Simulation summary

According to DFT (PBEsol), Al3In4P6As in Cm (lattice parameters set to In4Al3P6Sb values) has a lowest ω_opt(Γ) (< 0 if imaginary) of 57.04 cm-1.
At the r2SCAN+D3(BJ)-ATM level, ordered Sr0.75Ca0.25Br2 in I4/mmm shows a V/N of 32.4 A^3/atom.
At the PET-OMat-S (machine-learned potential) level, BiSc2S4 in C2/m shows a lowest ω_opt(Γ) (< 0 if imaginary) of -47.62 cm-1.
At the DFT (PBEsol) level, Al3B2As5 in Imm2 shows a lowest ω_opt(Γ) (< 0 if imaginary) of 69.41 cm-1, an average κL at 300 K of 32.30 W/(m·K) and an average lattice thermal conductivity of the isotopically pure crystal at 300 K of 32.49 W/(m·K).
According to DFT (PBEsol), Ga5InSb6 in P3m1 (-2% (10-10) biaxial strain) has a V/N of 28.7 A^3/atom.
At the MACE-MPA-0 (machine-learned potential) level, InLaS2 in Pmma shows a formation enthalpy of -1.07 eV/atom.
According to rVV10, OsHCl6 in C2/m (pressurized to 2 GPa) has a V/N of 20.5 A^3/atom.
At the PET-OMat-S (machine-learned potential) level, ZnRu4La2Si3 in P-4m2 (remark: without LO-TO splitting) shows a highest Γ-point phonon frequency of 355 cm-1.
At the PET-OMAD-S (machine-learned potential) level, MgCd5S4Te2 in Pmm2 shows a Debye characteristic temperature from elastic data of 195.8 K.
At the DFT (PBEsol) level, InBiS3 in P21/m shows a V/N of 25.0 A^3/atom.
At the Stillinger-Weber (force field) level, Cd6S4TeSe in Cm shows a polycrystalline shear modulus in the Voigt-Reuss-Hill approximation of 34.90 GPa, a Young's modulus E in the Hill approximation of 86.78 GPa, a frequency of the highest optical mode at Γ in the computed cell of 373.8 cm-1, a formation energy referenced to the Cmc21 phases of Cd3S2Se and Cd3S2Te of 3.194 meV per atom, a ν (Hill average) of 0.243 and a longitudinal acoustic velocity (polycrystalline average) of 4.431 km s⁻¹.
At the hybrid DFT (HSE06) level, Ag3PS4 in Pmn21 (+0.5% (001) biaxial strain) shows a calculated direct band gap of 2.203 eV, an E_strain of 0.241 meV per atom and a ⟨σ∥⟩ (tension positive) of 0.359 GPa. When unstrained Ag3PS4 (Pmn21) is measured, the optical gap is 2.43 eV (at room temperature, by diffuse reflectance).
According to vdW-DF-cx, SrZn2F6 in C2/m (-2.4% biaxial strain in the (001) plane) has a calculated direct band gap of 5.129 eV.
According to DFT (r2SCAN), Ru2V in Immm (-0.8% (100) biaxial strain) has an electronic density of states near the Fermi level (within about 0.2 eV) of 1.300 states/eV per atom, a mean Fermi velocity ⟨vF⟩ of 3.468 10⁵ m/s, an E_strain of 2.408 meV per atom and a ⟨σ∥⟩ (tension positive) of -3.519 GPa.
At the DFT (r2SCAN) level, MoWPt8 in P4/m shows a V/N of 15.2 A^3/atom.
According to DFT (PBEsol), ordered Cd0.25Hg0.5Zn0.25Te in I-4 has a lowest ω_opt(Γ) (< 0 if imaginary) of 25.69 cm-1.
At the DFT-LDA level, CrAu2O2 in P-3m1 (remark: doubtful) shows an electronic density of states near the Fermi level (within about 0.2 eV) of 0.500 states/eV per atom.
At the DFT (PBEsol) level, monoclinic InVO4 in C2/m shows a lowest ω_opt(Γ) (< 0 if imaginary) of 40.67 cm-1, a mean clamped-ion dielectric constant of 4.151 and a mean long-wavelength refractive index of 2.037.
At the DFT (r2SCAN) level, PtLaGe3 in I4mm shows an electronic density of states near the Fermi level (within about 0.2 eV) of 0.244 states/eV per atom, a Drude plasma energy ħω_p averaged over directions of 4.676 eV, a basal-plane Drude plasma energy ħω_p of 5.322 eV, an unscreened plasma frequency along c of 2.994 eV, a mean ρ0 × λ over crystal directions of 19.50 10⁻¹⁶ Ω m² and a basal-plane ρλ of 15.36 10⁻¹⁶ Ω m².
According to DFT (PBEsol), Nb2TiCN2 in I4/mmm has an incompressibility of 295 GPa.
According to SG4, rock-salt SnTe in Fm-3m has a V/N of 30.5 A^3/atom. As measured, it has a volume of 31.55 Å³/atom (diffraction).
At the DFT (PBEsol) level, CaYNi2As2 in P-3m1 shows a basal-plane ρλ of 15.79 10⁻¹⁶ Ω m², a ρ0 × λ (∥ c) of 804.5 10⁻¹⁶ Ω m², a ν (Hill average) of 0.285, a longitudinal acoustic velocity (polycrystalline average) of 5.177 km s⁻¹, a polycrystalline shear wave velocity of 2.837 km s⁻¹ and a Debye characteristic temperature from elastic data of 357.6 K.
According to DFT-LDA, Al2PtTi in P4/mmm (remark: doubtful) has a Drude plasma energy ħω_p averaged over directions of 3.475 eV and a basal-plane Drude plasma energy ħω_p of 3.178 eV.
At the WC level, CePt5 in P6/mmm shows a V/N of 18.1 A^3/atom. In experiments on it, the volume is 18.19 Å³/atom (diffraction).